C8H7ClFNO (Cc): theory against experiment

Volume: expt.: 11.09 Å³/atom (293 K, diffraction) | calculated: r²SCAN+rVV10 10.29 Å³/atom